Q: What does HSE06+D3 give for ferroelectric LiTaO3 (R3c)?
A: The theoretical bandgap is 5.53 eV.
When it is measured, the band gap is 4.71 eV (UV absorption edge).

Q: What does DFT-r2SCAN give for dolerophanite (Cu2O5S)?
A: The theoretical bandgap is 0.86 eV.